First-principles data

Calculations on N at the S position (N_S) (site 6 of 8) in Hf2S8TaZr [Cm, #8] (1 in every 16 substituted) with HSE06+D3(BJ) yield a density of states within about 0.4 eV of the Fermi energy of 0.161 states/eV per atom.
With r2SCAN meta-GGA, we obtain for Cd at the In position (Cd_In) (site 2 of 4) in In4N3P [P3m1, #156] (1 in every 16 substituted) a lattice constant a of 3.661 Å, a c-axis length of 12.27 Å, an average bond length at the dopant site (3 nearest neighbors) of 2.268 Å and a ΔV_atom/V_atom of 0.061 %.
Calculations on O at the N position (O_N) (next to 3 Mo and 3 Zr) in MoN2Zr [Pnma, #62] (1 in every 16 substituted) with r2SCAN meta-GGA yield a ΔE_sub of -1.3 eV.
Calculations on the (11-20) facet of CoMo2NiSi2 [R3m, #160] (film 5.8 angstroms in thickness) with HSE06 hybrid DFT yield a calculated VBM–CBM gap of 0.0 eV.
With SCAN, we obtain for Ta at the Te position (Ta_Te) in Li2O6SiTe [R3, #146] (1 in every 7 substituted) a total magnetization of the cell of 1 μ_B and a largest on-site spin moment of 0.137 μ_B.
Calculations on the (100) facet of Ni3V [Pmmn, #59] (film 8.1 angstroms in thickness) with HSE06 hybrid DFT yield a density of states within about 0.2 eV of the Fermi energy of 0.565 states/eV per atom.
Calculations on the (110) facet of FeGa4Rh5 [P4/mmm, #123] (film 8.4 angstroms in thickness) with HSE06 hybrid DFT yield a magnetization M of 0.5 Bohr magnetons per atom.
Calculations on Ni2Pd [P-3m1, #164] with DFT (PBEsol) yield a volume per atom of 12 Å³/atom.
With rVV10, we obtain for HfSe6SnTa [Cm, #8] a ΔH_f of -0.7 eV per atom.
With HSE06 hybrid DFT, we obtain for a neutral Te monovacancy (V_Te) (site 2 of 3) in Mo2S5Te3W2 [Pm, #6] (24 atoms per supercell, pure elements as reference) (remark: doubtful: it includes the strain energy of another functional's geometry) an E_form of 2.6 eV.
With r2SCAN meta-GGA, we obtain for a neutral Ge monovacancy (V_Ge) (next to 3 Si and 1 Sn) in Ge5Si3Sn4 [P3m1, #156] (36-atom simulation cell) a mean radial shift ⟨Δr⟩ of the defect's first neighbours (negative if inward) of -0.513 Å and a greatest distance moved by any host atom of 2.213 Å.
With DFT (PBEsol), we obtain for the (10-10) facet of PdSc6Si2 [P-62m, #189] (film 18.9 angstroms in thickness) a work function φ of 3.0 eV.
Calculations on Fe substituting for Al (next to 1 C and 3 N) in Al8C3N4 [R-3m] (1 in 24) with r2SCAN meta-GGA yield a ΔE_sub of 2.9 eV.
Calculations on the (110) facet of Pt3RhRu4 [P4mm, #99] (film 3.8 angstroms in thickness) with HSE06 hybrid DFT yield a calculated VBM–CBM gap of 0.0 eV.
Calculations on a neutral O monovacancy (v_O) (site 4 of 4) in Cs2O13V5 [I4mm, #107] (40-atom simulation cell) with HSE06 hybrid DFT yield a calculated gap between the highest occupied and lowest unoccupied levels of 2.174 eV, a total magnetization of the cell of 2 μ_B and a largest on-site spin moment of 0.723 μ_B.
With DFT (PBEsol), we obtain for Pd at the Pt position (Pd_Pt) (site 2 of 3) in CoPt3Si4Ti4 [Pm, #6] (1 in every 6 substituted) a density of states within about 0.4 eV of the Fermi energy of 0.581 states/eV per atom.
With HSE06 hybrid DFT, we obtain for the (110) surface of LiBi3O4At2 [Amm2] (4.0 Å film) a valence band maximum below the vacuum level of 5.7 eV.
Calculations on the (100) surface of TaFeSi [Pnma] (6.1 Å film) with r2SCAN meta-GGA yield a surface energy per unit area of 3.0 J m-2.
With r2SCAN meta-GGA, we obtain for ZnSiO3 [R3m] a volume per atom of 9 Å³/atom. In experiments on ZnSiO3 (C2/c), the volume is 11.05 Å³/atom (diffraction).
Calculations on the (10-10) surface of PdCu [R-3m] (9.3 Å film) with r2SCAN meta-GGA yield a work function φ of 4.8 eV.
Calculations on Te at the Se position (Te_Se) (site 1 of 3) in Hf3S7Se3Sn2 [P3m1, #156] (1 in every 9 substituted) with HSE06+D3(BJ) yield a calculated largest gap near E_F of 0.712 eV and a calculated gap between the highest occupied and lowest unoccupied levels of 0.712 eV.
Calculations on FeNi3V2Zn6 [I4mm, #107] with PBEsol+DMFT yield a largest long-lived d-shell local moment in the paramagnetic state of 2.075 μ_B and a maximum equal-time d-shell moment of 2.374 μ_B.
Calculations on the (100) facet of GaNi7P2 [I4/mmm, #139] (film 7.2 angstroms in thickness) with HSE06 hybrid DFT yield a work function φ of 4.7 eV.
Calculations on a neutral Ta monovacancy (V_Ta) (next to 4 Nb and 4 Ta) in NbTa3 [P4/mmm, #123] (32-atom simulation cell) with mBEEF (remark: doubtful) yield a density of states within about 0.4 eV of the Fermi energy of 1.206 states/eV per atom.